Computed values

the (110) Au₅Pd₄ surface (I4/mmm, #139) (12.0 Å thin film) was studied in HISS, where its calculated electronic band gap equals 0.00 eV.
Within r2SCAN meta-GGA, the (010) RhMoP surface (Pnma, #62) (7.8 Å thin film) is found to have a mean density of states in a window of roughly ±0.2 eV centred on EF of 0.917 states/eV per atom.
Within DFT (PBEsol), the (100) Pd₂Pt₂Ca₂P₃ surface (I4̄m2, #119) (4.1 Å thin film) is found to have a mean density of states in a window of roughly ±0.2 eV centred on EF of 0.534 states/eV per atom.
Experimentally, BaMoO4 (I41/a) has an optical gap of 4.43 eV (at an unstated temperature, by optical absorption, on a single crystal). Within r2SCAN+SOC, a S dopant on an O site (S_O) in BaMoO₄ (barium molybdate) (I4₁/amd, #141) (on 1 of 32 sublattice sites) is found to have a calculated widest band gap in the vicinity of the Fermi level of 3.422 eV and a calculated HOMO-LUMO energy gap ΔEHL of 3.422 eV.
A 2D slab of Zr₂HfS₆ (R3̄, #148) (1 layer thick) was studied in HSE06+D3, where its ⟨dNN⟩ equals 2.541 Å, its vertical height h between the lowest and highest atoms equals 2.874 Å and its unit-cell edge length a equals 6.324 Å.
The (010) surface of Ag2InSe2S (Cc) (18.7 Å film) was studied in r2SCAN+D3(BJ)-ATM, where its work function Φ equals 5.96 eV.
Within r2SCAN meta-GGA, In substituting for Ir in IrCo2Al3 (P4/mmm) (1 in 4) (remark: doubtful) is found to have a total spin moment per cell of 4.808 μ_B.
Within r2SCAN+D3(BJ), a neutral S antisite on the Mo site (S_Mo) in MoNbS₂Se₂ (P6̄m2, #187) (24-atom supercell, referenced to the pure elements) is found to have a formation enthalpy of 4.82 eV.
Ag₅PtNi₂ (Cmmm, #65) was studied in EAM (force field), where its volume per atom equals 15.3 A^3/atom.
A neutral Sn-on-Hg antisite in Cu2HgSnSe3Te (Cm) (32-atom cell) was studied in r2SCAN meta-GGA, where its mean outward displacement of first-shell atoms from the defect site equals 0.124 Å and its maximum change in position of a host atom equals 0.342 Å.
Within BEEF-vdW, a Ti dopant on a Ta site (Ti_Ta) in TaTl₃S₄ (I4̄3m, #217) (on 1 of 4 sublattice sites) is found to have a substitution energy E_sub of 1.03 eV.
Within HSE06 hybrid DFT, a thin (112̄0)-oriented layer of LiBr (lithium bromide) (about 8 Å thick, with iodine in place of the outermost bromine) is found to have a calculated direct gap Eg,dir of 5.679 eV.
Bi₃Nb₁₂Sb (Fm3̄, #202) was studied in PET-MAD-S 1.6 (machine-learned potential), where its isotropic shear modulus μ (Hill approximation) equals 78.84 GPa, its VRH-averaged elastic modulus E equals 199.9 GPa, its highest zone-center phonon frequency of the computed cell equals 220.8 1/cm, its ΔH_mix relative to Nb₃Bi (Pm3̄n) and Nb₃Sb (Pm3̄n) equals -0.957 meV per atom, its Poisson's ratio (Hill) equals 0.268 and its polycrystalline longitudinal sound velocity equals 4.942 km/s.
Within HISS+SOC, a sheet of Zr2Se3Te (Cc) (1 layer) is found to have a calculated electronic band gap of 0.82 eV.
Experiment gives ZnAl2Se4 (I-4) a volume of 23.58 Å³/atom (diffraction). Within MACE-MPA-0+D3(BJ) (machine-learned potential), spinel zinc aluminum selenide is found to have a volume per atom of 20.8 A^3/atom.
the (112̄0) Ga₃InN₂As₂ surface (R3m, #160) (3.6 Å thin film) was studied in HSE12s+SOC, where its VBM depth below vacuum equals 5.91 eV.
Within HSEsol, the (100) surface of Zn2GaPN4 (I-4) (8.9 Å film) is found to have a VBM depth below vacuum of 6.94 eV.
ZnMg₄CdTe₆ (Cm, #8) was studied in SevenNet-l3i5+D3(BJ) (machine-learned potential), where its volume per atom equals 32.6 A^3/atom.
Bi substituting for Sn in Au7AgIn2Sn2 (C2/m) (1 in 4) was studied in SG4 (remark: doubtful: it includes the strain energy of another functional's geometry), where its substitution energy E_sub equals 0.33 eV.
InAuZr (P6₃/mmc, #194) was studied in HSE06 hybrid DFT, where its mean density of states in a window of roughly ±0.4 eV centred on EF equals 0.317 states/eV per atom.
A neutral Mg antisite on the Zn site (Mg_Zn) (site 2 of 4) in Zn₈ScMg₃ (P3m1, #156) (36-atom supercell, referenced to the pure elements) was studied in HSE06 hybrid DFT (remark: doubtful: it includes the strain energy of another functional's geometry), where its formation enthalpy equals 0.73 eV.
A Cu dopant on a Ni site (Cu_Ni) in β-nickel oxalate (on 1 of 4 sublattice sites) was studied in r2SCAN+rVV10 (remark: not the ground state; doubtful), where its total spin moment per cell equals 5 μ_B and its highest spin magnetic moment among all atomic sites equals 1.701 μ_B.
Within DFT (PBEsol), a neutral In-site vacancy (V_In) (site 2 of 4) in Ga₂In₄PAs₅ (P1, #1) (36-atom supercell) is found to have a calculated HOMO-LUMO energy gap ΔEHL of 0.000 eV.
Al₈Pd₄FeMn (P2/m, #10) was studied in r2SCAN meta-GGA, where its volume per atom equals 15.0 A^3/atom.